First-principles data

formula, space group, case, theory, remark, result, measured
AlB2-type ThAl2, -, "neutral native Th interstitial, 36-site supercell, μ_Al at the Al-rich limit", DFT-r2SCAN, -, ΔEf 6.4 eV, -
Ti3NbB4, Pm, "neutral Nb-on-Ti antisite (site 2 of 3), under -2.4% of biaxial strain in the (010) plane (on the ordered crystal's own axes), 32-atom cell, from the pure elements", AM05, doubtful: it includes the strain energy of another functional's geometry, ΔEf 0.0 eV, -
FeB-type YNi, -, -, DFT-r2SCAN, doubtful: it includes the strain energy of another functional's geometry, formation enthalpy -0.4 eV per atom, -
gallium aluminum sulfide GaAlS3, "C2/m, monoclinic", "(100) facet, film 22.7 angstroms in thickness", DFT-PBE, -, CBM depth below vacuum 4.6 eV, -
lithium nickel oxide (LiNiO2), "I4_1/amd, tetragonal", -, DFT-PBE, -, a-axis length 4.005 Å; c lattice constant 8.346 Å, -
GaAl2P2As, "P3m1, trigonal", "Hg atom occupying an Al lattice site (next to 3 As and 1 P), 1 in every 8 substituted", DFT-HSE06, doubtful, total spin magnetic moment of the cell 0.000 μ_B; maximum site-projected spin moment 0.000 μ_B, -
yttrium tantalum selenide YTaSe6, "Pm, monoclinic", -, SevenNet-0 (machine-learned potential), doubtful: it includes the strain energy of another functional's geometry, formation enthalpy -0.9 eV per atom, -
KH2OBr2Cl, "Pc, monoclinic", -, DFT-PBEsol, -, average electron effective mass 1.77 m_0, -
yttrium indium oxide Y7InO12, "Pm, monoclinic", -, DFT-PBEsol, -, harmonic average of the effective mass of holes over crystal directions 1.173 m_0, -
HfTaS2Te2, "P2/m, monoclinic", -, PBE+D3(BJ), -, volume 23 A^3/atom, -
molybdenum diphosphide (MoP2), "Cmc2_1, orthorhombic", "(100) facet, film 9.4 angstroms in thickness", DFT (LDA), -, N(E) within ~0.2 eV of EF 0.575 states/eV per atom, -
SnSiC2, P63mc, -, MACE-MPA-0 (machine-learned potential), -, formation enthalpy 0.4 eV per atom, -
TlAlF4, I4/mcm, "S substituting for F (1-fold site), 1 in 16", DFT-PBEsol, -, a-axis length 5.063 Å; relative change in volume per atom 5.309 %, -
cubic aluminum nitride (110), "F-43m, cubic", film 13.9 angstroms in thickness, DFT (LDA), -, calculated direct band gap 2.725 eV, "AlN (F-43m): smallest direct gap = 5.93 eV (film, spectroscopic ellipsometry)"
fluorite CdF2, Fm-3m, -, DFT-r2SCAN, -, a-axis length 5.388 Å; ρ 6.385 g/cm3; mean nearest-neighbor separation 2.333 Å; average bond length from F to its 4 closest atoms 2.333 Å, "a = 5.41 Å (CaF2 type), density = 6.3 g/cm³ (298 K)"
Au5InSn6, C2/m, -, DFT-PBEsol, -, formation enthalpy -0.2 eV per atom, -